DFT results

Calculations on AlTlRh4Sc2 (P4/mmm) with rev-vdW-DF2 yield a formation energy from the elements of -0.8 eV/atom.
Calculations on SrScAg2Ga2 (P-3m1) with TPSS yield a density of states within about 0.2 eV of the Fermi energy of 0.503 states/eV per atom.
With PBEsol, we obtain for GaAgMgBa (R3m) (+3.6% uniaxial strain along [0001]) a calculated VBM–CBM gap of 0.0 eV.
With HSE06+D3, we obtain for C5H5NO3S (P21/c) (at 3 GPa) a volume per atom of 9 Å3/atom. Experiment gives C5H5NO3S (P21/c) at ambient pressure a volume of 10.26 Å³/atom (298 K, diffraction).
Calculations on Ni2Ru3Mo5 (Cm) (at 2.5 GPa) with PBEsol yield a density of states within about 0.2 eV of the Fermi energy of 0.941 states/eV per atom.
Calculations on Ga4BAs4Sb (R3m) with PET-MAD-S 1.6 (machine-learned potential) yield a minimum optical phonon frequency ω_min at the Γ point (imaginary modes negative) of 43.61 cm-1.
With r2SCAN, we obtain for K2SnI6 (Fm-3m) a volume per atom of 44 Å3/atom.
Calculations on Ni2CoSi2 (I4/mmm) (on the lattice of WNi2Si2) with PBEsol+SOC yield a net magnetic moment μ of 0.2 μ_B/atom.
Calculations on Co4Al3Ge (Pmmm) (-1% uniaxial strain along [001]) with r2SCAN yield a net magnetic moment μ of 0.2 μ_B/atom.
With PET-OMat-S (machine-learned potential), we obtain for ZnMgC2N4 (R-3m) a volume per atom of 11 Å3/atom.
Calculations on MgVF6 (C2/m) (-2% biaxial strain in the (100) plane) with PBEsol yield a maximum local spin moment of 0.899 Bohr magnetons, a total energy per atom referenced to zero strain of 2.876 meV per atom and an average of the two in-plane principal stresses (tension taken as positive) of -1.800 GPa.
Calculations on Sc2MgN (P63/mmc) (+1.5% biaxial strain in the (0001) plane) with HSE06 yield a calculated VBM–CBM gap of 0.0 eV.
With r2SCAN, we obtain for Sc3LaO6 (Imm2) (+1% biaxial strain in the (010) plane) a lattice parameter along the a axis of 5.770 Å, a b of 7.945 Å, a c of 5.554 Å, a density ρ of 4.823 g/cc, a mean nearest-neighbour distance of 2.105 Å and a d_min(O–first shell) of 2.082 Å.
With mBEEF, we obtain for Fe3Ta2Hf (P4/mmm) a volume per atom of 14 Å3/atom.
Calculations on Al2Co4RuCr (R-3m) with r2SCAN+rVV10 yield a density of states within about 0.2 eV of the Fermi energy of 0.349 states/eV per atom, a spin polarization P close to the Fermi level of 91.32 % and a maximum local spin moment of 1.965 Bohr magnetons.
Calculations on Sn6H18F2N2Pd (C2/m) with rVV10 yield a formation energy from the elements of 0.0 eV/atom.
Calculations on AlSc4AgSe8 (P-42m) with OFR2 yield a calculated direct band gap of 1.819 eV.
With PBEsol, we obtain for Co5Fe2 (Immm) a net magnetic moment μ of 1.8 μ_B/atom.
Calculations on Ti2NiS4 (C2/m) with PBEsol yield a mean bond length between the Ti site and its 6 nearest neighbours of 2.416 Å.
Calculations on Au3PdSr4 (Pmm2) with r2SCAN yield a formation energy from the elements of -0.8 eV/atom.
With r2SCAN, we obtain for Pt4RhV3 (Amm2) (at 8 GPa) a first-shell Pt bond distance (max.) of 2.778 Å and a ΔV/V of -2.770 %.
Calculations on Zr2SiC (P63/mmc) with MACE-MPA-0 (machine-learned potential) yield a volume per atom of 16 Å3/atom.
Calculations on wurtzite cadmium selenide with LAK yield a volume per atom of 30 Å3/atom. Measurements on it find a volume of 28.05 Å³/atom (diffraction).
Calculations on IrMnMoGe (F-43m) (-2% uniaxial strain along [001]) with LDA yield a net magnetic moment μ of 0.5 μ_B/atom.